Computed values

crystal, space group, case, expt., functional, remark, calculated band gap [eV]
tetragonal Ni8P, "I4/mmm, tetragonal", "(110) face, slab thickness = 10.3 Å", -, HSE12s, -, 0.00
tetragonal RuNi2Ga3, "P4/mmm, tetragonal", "(101) face, slab thickness = 8.4 Å", -, HISS+SOC, -, 0.00
rhombohedral Mg2Zn3Se2Te3, "R3m, rhombohedral", "(11-20) face, slab thickness = 6.4 Å", -, HISS+SOC, -, 2.89
hexagonal ScCu3Ga2, "P63/mmc, hexagonal", -, -, DFT-HSE06, -, 0.00
ScTiTaO6, P42nm, "(100) surface, 9.4 Å film", -, LDA+U, -, 2.89
trigonal AsTe2, "P-3m1, trigonal", -, -, HISS, -, 0.00
rhombohedral RbLi2InCl6, "R-3, rhombohedral", "(11-20) face, slab thickness = 12.7 Å", -, DFT-HSE06, -, 4.77
hexagonal Ba3Mg3In2Ga, "P-62m, hexagonal", -, -, vdW-DF-cx, -, 0.00
orthorhombic TiAuAl, "Cmcm, orthorhombic", -, -, DFT-HSE06, -, 0.00
orthorhombic IrIn3, "Cmcm, orthorhombic", "(001) face, slab thickness = 8.7 Å", "bulk IrIn3 (P42/mnm): band gap 0 eV (metallic, no gap)", DFT-HSE06, -, 0.00
tetragonal V2Sn, "I4/mmm, tetragonal", "(100) face, slab thickness = 8.1 Å", -, DFT-HSE06, -, 0.00
monoclinic Zr4Se3Te5, "Pm, monoclinic", "atomically thin sheet, 1 monolayer", -, rVV10, -, 0.00
WMo3Ru4, P-6m2, "(11-20) surface, 4.1 Å film", -, DFT-HSE06, -, 0.00
tetragonal K2NiCl4, "I4/mmm, tetragonal", "(001) face, slab thickness = 15.0 Å", -, r2SCAN+rVV10, -, 1.07
ZnSiO3 ilmenite, -, -, -, DD-PBE0, -, 6.79
rhombohedral YZrTiNi9, "R3m, rhombohedral", -, -, HISS, -, 0.00
monoclinic RuCo2Ni2, "C2/m, monoclinic", -, -, HSE12s, -, 0.00
orthorhombic Al4N2PSb, "Amm2, orthorhombic", -, -, DFT-HSE06, -, 0.00
tetragonal FeMoO4Cl, "P4/nmm, tetragonal", "atomically thin sheet, 1 monolayer", -, HSE03, not the ground state, 2.82
trigonal Mg2SeTe, "P3m1, trigonal", "(11-20) face, slab thickness = 6.6 Å", -, HISS, -, 3.77
rhombohedral Sc6ReO12, "R-3, rhombohedral", "(11-20) face, slab thickness = 9.2 Å", -, HISS, -, 2.74
hexagonal Y6PdBi2, "P-62m, hexagonal", "(10-10) face, slab thickness = 7.2 Å", -, DFT-HSE06, -, 0.00
tetragonal In2ScPd3, "P4/mmm, tetragonal", -, -, DFT-HSE06, -, 0.00
orthorhombic NbTa4Mo4, "Imm2, orthorhombic", -, -, DFT-PBEsol, -, 0.00
CaAu4Ag2, I4/mmm, "(101) surface, 8.5 Å film", -, DFT-PBEsol, -, 0.00
tetragonal HfTiCu3, "P4/nmm, tetragonal", "(100) face, slab thickness = 7.9 Å", -, DFT-PBEsol, -, 0.00
monoclinic AuSbTe, "C2/c, monoclinic", "(110) face, slab thickness = 4.2 Å", -, HSE12, -, 1.26
IrPS3Se, C2/m, "sheet, 1 layer", -, TASK, -, 1.97
Sr2CuGa, R3m, -, -, WC, -, 0.00
LaRhGa, -, "thin (10-10)-oriented layer, roughly 12 angstroms thick, using the ordered phase's crystallographic axes, outermost lanthanum atoms replaced by zirconium", -, DFT-HSE06, -, 0.00
orthorhombic CdZnS2, "Pmc21, orthorhombic", -, -, HISS, -, 3.10
SrWO4, -, "thin (010)-oriented layer, roughly 12 angstroms thick, using the ordered phase's crystallographic axes, outermost oxygen atoms replaced by sulfur", -, HISS, -, 3.28